crystal; space group; case; theory; remark; highest optical phonon frequency at Γ [cm⁻¹]; experiment
AlCNW; No. 156; -; DFT (PBEsol); without LO-TO splitting; 760; -
Cs3CuF6; P-1; -; r2SCAN meta-GGA; without LO-TO splitting; 492; -
Hf3PtZn2; No. 164; -; PET-OMat-S (machine-learned potential); without LO-TO splitting; 192; -
Ga3Al3As2Sb4; P3m1; -; r2SCAN meta-GGA; without LO-TO splitting; 357; -
Ag4HfY; No. 65; -; PET-OMat-S (machine-learned potential); without LO-TO splitting; 172; -
O4Sn3Zn; No. 38; -; r2SCAN+rVV10; without LO-TO splitting; 532; -
AsOTa; No. 14; -; SevenNet-0 (machine-learned potential); without LO-TO splitting; 512; -
Zr2AlC; R3m; on the lattice of Ti2AlC; DFT (PBEsol); without LO-TO splitting; 701; -
TaNbCo4Al6; I4/mmm; -; PET-OMat-S (machine-learned potential); without LO-TO splitting; 376; -
BeSe (beryllium selenide); No. 136; under uniaxial strain of -2% in the [001] direction; GFN1-xTB (tight binding); without LO-TO splitting; 621; BeSe (F-43m): highest zone-centre phonon = 501 cm⁻¹ (film, Raman scattering)
SiC; Imm2; at 10 GPa; GFN1-xTB (tight binding); without LO-TO splitting; 877; SiC (3-layer polytype, F-43m) at ambient pressure: highest zone-centre phonon = 795 cm⁻¹ (Raman)
CdSTe2Zn2; No. 119; under uniaxial strain of +3% in the [001] direction; r2SCAN meta-GGA; without LO-TO splitting; 258; -
AlGa2In2P5; No. 44; -; r2SCAN meta-GGA; without LO-TO splitting; 428; -
CuInNi2; No. 123; -; PET-OMAD-S (machine-learned potential); without LO-TO splitting; 253; -
rock-salt InN; Fm-3m; -0.5% uniaxial strain along [111]; HSE06 hybrid DFT; without LO-TO splitting; 283; InN (F-43m): highest zone-centre phonon = 457 cm⁻¹ (film, Raman scattering)
AsB2P; No. 115; -; GFN1-xTB (tight binding); without LO-TO splitting; 743; -
BaO6SrZr2; No. 44; -; r2SCAN meta-GGA; without LO-TO splitting; 793; -
Cu2In4SbPS4; C222; -; PET-OMat-S (machine-learned potential); without LO-TO splitting; 301; -
2H-BaNiO3; P63/mmc; -3% uniaxial strain along [0001], other dimensions held; HSE06 hybrid DFT; without LO-TO splitting; 694; -
GeHg2P4Sn; No. 82; -; r2SCAN meta-GGA; without LO-TO splitting; 363; -
PPbSr; No. 129; -; HSE12s; without LO-TO splitting; 334; -
Fe4GeSi3Y2; No. 38; -1.2% (001) biaxial strain; r2SCAN meta-GGA; without LO-TO splitting; 441; -
SrO2 (strontium dioxide); No. 63; under uniaxial strain of -3% in the [100] direction; DFT (PBEsol); without LO-TO splitting; 897; unstrained SrO2 (I4/mmm): highest zone-centre phonon = 865 cm⁻¹ (powder, Raman)
As4BeHgSn2; No. 121; -; MACE-MPA-0 (machine-learned potential); without LO-TO splitting; 494; -
MoN2Zn; No. 186; +1% (10-10) biaxial strain; r2SCAN meta-GGA; without LO-TO splitting; 842; -
CMoNTi; No. 10; -; DFT (PBEsol); without LO-TO splitting; 685; -
AuRuZn2; No. 225; -; PET-MAD-S 1.6 (machine-learned potential); without LO-TO splitting; 198; -
cubic antiperovskite AuCa3N; -; under uniaxial strain of -1.2% in the [001] direction; DFT (PBEsol); without LO-TO splitting; 360; -
Cu2Si; No. 129; -; DFT (PBEsol); without LO-TO splitting; 351; -
Hg2MgS8Zn5; No. 156; -; PET-OMAD-S+D3(BJ) (machine-learned potential); without LO-TO splitting; 411; -
O6Sn2Zr; No. 162; -; HSE06 hybrid DFT; without LO-TO splitting; 727; -
ordered Ge0.5Si2.5C; No. 38; -; DFT (PBEsol); without LO-TO splitting; 640; -